First-principles data

Formula, Symmetry, System, Method, Remark, Highest zone-center phonon [cm-1], measured
trigonal Pb2MgS2Se, P-3m1, -, DFT (PBEsol), without LO-TO splitting, 245, -
RbAlSi, P-6m2, -, PET-OMAD-S (machine-learned potential), without LO-TO splitting, 419, -
AgCuCdSiSe4, I-4, +3.6% uniaxial strain along [110], HSE06 hybrid DFT, without LO-TO splitting, 406, -
orthorhombic TiIrRhPt, Pmmm, uniaxial strain ε = -1.5% along [100], DFT (PBEsol), without LO-TO splitting, 227, -
triclinic Cd3As2O8, P-1, -, HSEsol, without LO-TO splitting, 876, -
rhombohedral lanthanum aluminate, R-3c, +2.4% biaxial strain parallel to (10-10), DFT (PBEsol), without LO-TO splitting, 717, -
monoclinic NaAuSe2, C2/m, -, vdW-DF, doubtful: it relaxed to a cell whose proportions differ from the given one's by over 8%; without LO-TO splitting, 200, "NaAuSe2 (P21/c): highest zone-centre phonon 236 cm⁻¹ (powder, far-IR absorption)"
monoclinic InAl3P2Sb2, Cm, "+2% biaxial strain in (001), no Poisson relaxation", DFT (PBEsol), without LO-TO splitting, 399, -